{"formula": "PdNiCu(110) slab", "sg": "I4mm", "case": "film thickness 7.5 Å", "xc": "HSE06", "calculated band gap [eV]": 0.00}
{"formula": "Ti2Ru3Sb2", "sg": "R3m", "xc": "N12", "calculated band gap [eV]": 0.42}
{"formula": "Ge4SSe3", "sg": "Cmc21", "case": "two-dimensional crystal, layer count 1", "experiment": "GeS0.25Se0.75 (alloy, Pnma): band gap = 1.27 eV (nanostructure, diffuse reflectance)", "xc": "HLE16", "calculated band gap [eV]": 1.76}
{"formula": "Ta5Pt(100) slab", "sg": "C2/m", "case": "film thickness 9.6 Å", "xc": "HSE06", "calculated band gap [eV]": 0.00}
{"formula": "Zr2Ti2CrN5(110) slab", "sg": "I4mm", "case": "film thickness 6.6 Å", "xc": "r2SCAN", "remark": "not the ground state", "calculated band gap [eV]": 0.00}
{"formula": "Ta2Mo3", "sg": "P4/mmm", "xc": "HSE12s", "calculated band gap [eV]": 0.00}
{"formula": "Sr2SbBr", "case": "(001)-cut slab, thickness ≈ 10 Å, indexed as {100} in the underlying cubic cell", "xc": "HSE06", "calculated band gap [eV]": 1.62}
{"formula": "B2 YAl(110) slab", "case": "film thickness 12.6 Å", "xc": "LDA", "calculated band gap [eV]": 0.00}
{"formula": "Pt4S5Te3", "sg": "Pm", "case": "sheet, 1 layer", "xc": "rVV10", "calculated band gap [eV]": 0.48}
{"formula": "In2Ga2S5Se", "sg": "C2", "xc": "sX-LDA", "calculated band gap [eV]": 0.62}
{"formula": "SrPd2Al", "sg": "Pmmn", "xc": "r2SCAN", "calculated band gap [eV]": 0.00}
{"formula": "CoNi2Te2", "sg": "Ibam", "case": "(010) surface, 5.2 Å film", "xc": "PBEsol+DMFT", "calculated band gap [eV]": 0.00}